Calculated properties

trigonal LuTiTeO₆ (P312) / DFT (PBE) / enthalpy of formation -2.4 eV/atom
monoclinic Ge₃Si₃N₈ (Pm), pressure: 4 GPa / DFT (PBEsol) / harmonic mean of the directional hole effective masses 1.293 m_e
AgBr (F-43m) / GFN1-xTB (tight binding) / computed band gap 2.6 eV [experimental value: AgBr (Fm-3m): band gap = 2.7 eV (indirect)]
tetragonal NbZr₂TiO₈ (P4̄m2) / r2SCAN meta-GGA / maximum local spin moment 0.429 Bohr magnetons
rhombohedral Pt₂Co₃Si₁₀ (R3̄m) / DFT (PBE) / enthalpy of formation -0.4 eV/atom
In4SbAs3 (P-43m) / SevenNet-l3i5 (machine-learned potential) / enthalpy of formation -0.2 eV/atom
B3 AlP, (001)-plane biaxial strain: +1.5% / RPBE / strain energy 3.596 meV atom⁻¹ / mean in-plane stress (negative in compression) 1.811 GPa
rhombohedral GaB₄P₄As (R3m) / r2SCAN meta-GGA (remark: without LO-TO splitting) / ω_max(Γ) 776 cm-1
hexagonal MnRuAs (P6̄2m), (0001)-plane biaxial strain: -3% / MACE-MPA-0 (machine-learned potential) / atomic volume 15 Å3/atom [experimental value: unstrained MnRuAs (P-62m): volume = 14.76 Å³/atom (diffraction)]
hexagonal SrMnS₃ (P6₃mc) / DFT-LDA (remark: doubtful: it includes the strain energy of another functional's geometry) / enthalpy of formation -1.3 eV/atom
BaSrTi2O6 (Amm2) / TPSS / computed band gap 2.1 eV [experimental value: BaSrTi2O6 (alloy, Pm-3m): band gap = 3.46 eV (film, optical absorption edge)]
Co3Al2VO8 (R-3m) / PBE+U / lattice parameter along the a axis 5.826 Å / c-axis lattice parameter 14.63 Å
NaLaSn2O6 (Fm-3m), at 10 GPa / r2SCAN meta-GGA (remark: doubtful) / harmonic mean of the directional hole effective masses 1.158 m_e
tetragonal PbGeTi₂O₆ (P4/mmm), pressure: 10 GPa / TPSS / computed smallest direct gap 1.837 eV
rhombohedral NiWF₆ (R3̄) / PET-OMat-S (machine-learned potential) / lowest optical-branch frequency at the BZ center (negative for an imaginary mode) 100.9 cm-1
rock-salt ZrO / DFT (PBEsol) / theoretical density 7.604 g/cm3 / average nearest-neighbor distance ⟨dNN⟩ 2.271 Å / lattice parameter along the a axis 4.541 Å / ⟨d⟩ from the O site to its 6 NNs 2.271 Å [experimental value: a = 4.62 Å (diffraction)]
trigonal NbW₂S₆ (P3̄m1), pressure: 3 GPa / LDA+SOC / computed band gap 0.0 eV
Sn2C (Imma) / PET-OMAD-S (machine-learned potential) / atomic volume 20 Å3/atom
tetragonal GaN₅O₁₄ (I4̄), (001)-plane biaxial strain: +1.5% / rev-vdW-DF2 / strain energy -0.067 meV atom⁻¹ / mean in-plane stress (negative in compression) 0.357 GPa
D022 VNi3 (I4/mmm), at 8 GPa / DFT (PBE) / bulk resistivity × MFP, basal plane 11.63 10⁻¹⁶ Ω m² / out-of-plane (c-axis) ρλ product 11.83 10⁻¹⁶ Ω m²
wurtzite AlAs / SevenNet-0 (machine-learned potential) (remark: without LO-TO splitting) / ω_max(Γ) 307 cm-1 [experimental value: AlAs (zinc blende, F-43m): highest zone-centre phonon = 363 cm⁻¹ (Raman)]
rhombohedral Li₂SbNbO₆ (R3̄) / PW91 / computed smallest direct gap 3.361 eV
In4P2AsSb (Pmm2) / SevenNet-l3i5 (machine-learned potential) / modulus of rigidity (Hill average) 23.41 GPa / VRH Young's modulus 60.26 GPa / VRH Poisson's ratio 0.287 / hardness (Vickers, empirical estimate) 3.535 GPa / longitudinal wave velocity of the polycrystalline aggregate 3.946 km/s / transverse sound velocity vt of the polycrystalline aggregate 2.157 km/s
orthorhombic SnTeO₅ (Amm2), lattice fixed to that of SnWO₅ / r2SCAN meta-GGA (remark: doubtful) / N(E) within ~0.2 eV of EF 0.054 states/eV per atom